- trigonal Nb2Se3 in P3m1: HISS theoretical Eg 0.00 eV; vs experiment: Nb2Se3 (P21/m): band gap 0 eV (a metal, no gap)
- WMoS3Se in Pmc21: HISS+SOC theoretical Eg 1.64 eV